Calculations on orthorhombic BaCaAl4O8 (barium calcium aluminum oxide) (Imm2) with r2SCAN yield a volume of 13.1 Å³/atom.
With HSE06, we obtain for cubic Mg3Zn3N4 (magnesium zinc nitride) (Pa-3) a volume of 11.8 Å³/atom.
With r2SCAN, we obtain for monoclinic FeV2S4 (iron vanadium sulfide) (C2/m) a volume of 16.6 Å³/atom.
Calculations on triclinic Na7LiGe2O8 (P1) with r2SCAN yield a volume of 12.8 Å³/atom.
Calculations on tetragonal intermetallic Mn3Os (I4/mmm) with PBE yield a volume of 12.3 Å³/atom.
With r2SCAN, we obtain for KIrIn5 (P4/mmm) a volume of 24.7 Å³/atom.
With PBE, we obtain for hexagonal La2Cu2I (lanthanum copper iodide) (P-6m2) a volume of 27.9 Å³/atom.
Measurements on Tb4N2Se3 (C2/m) find a volume of 23.02 Å³/atom (diffraction). Calculations on monoclinic Tb4N2Se3 (C2/m) with PBE yield a volume of 23.5 Å³/atom.
With r2SCAN+rVV10, we obtain for hexagonal SrRhP (strontium rhodium phosphide) (P-6m2) a volume of 21.2 Å³/atom.
Calculations on trigonal Mo4O9 (molybdenum oxide) (P3m1) with r2SCAN+rVV10 yield a volume of 15.7 Å³/atom.
With r2SCAN, we obtain for RbAgHfF6 (Cmcm) a volume of 16.1 Å³/atom.
With r2SCAN+rVV10, we obtain for triclinic PtInI7 (platinum indium iodide) (P-1) a volume of 39.2 Å³/atom.
With r2SCAN+rVV10, we obtain for tetragonal EuSO4 (I-42m) a volume of 13.9 Å³/atom.
With r2SCAN, we obtain for orthorhombic Cr3ReB2 (chromium rhenium boride) (Fmm2) a volume of 10.0 Å³/atom.
Experimentally, RbZnF3 (P63/mmc) has a volume of 14.50 Å³/atom (diffraction). With PBE, we obtain for cubic RbZnF3 a volume of 14.7 Å³/atom.
With r2SCAN, we obtain for tetragonal MnPbAs (manganese lead arsenide) (P4/nmm) a volume of 23.3 Å³/atom.
With HSE06, we obtain for TiBAsO6 (P-1) a volume of 11.0 Å³/atom.
With r2SCAN, we obtain for orthorhombic ScUS3 (scandium uranium sulfide) (Cmcm) a volume of 21.2 Å³/atom.
In the lab, LuNiGe2 (Immm) shows a volume of 16.95 Å³/atom (293 K, diffraction). Calculations on orthorhombic LuNiGe2 (lutetium nickel germanide) (Immm) with PBE yield a volume of 17.3 Å³/atom.
Calculations on tetragonal intermetallic SrSmAl8 (P4/mmm) with r2SCAN yield a volume of 21.1 Å³/atom.
Calculations on triclinic RbAg2NbS4 (rubidium silver niobium sulfide) (P-1) with r2SCAN+rVV10 yield a volume of 25.4 Å³/atom.
Calculations on rhombohedral intermetallic YCo2Ni (R-3m) with r2SCAN yield a volume of 14.4 Å³/atom.
With r2SCAN, we obtain for rhombohedral NaY(CO3)2 (R-3c) a volume of 12.0 Å³/atom.
With r2SCAN, we obtain for monoclinic BaCuFeSe3 (barium copper iron selenide) (C2/m) a volume of 25.0 Å³/atom.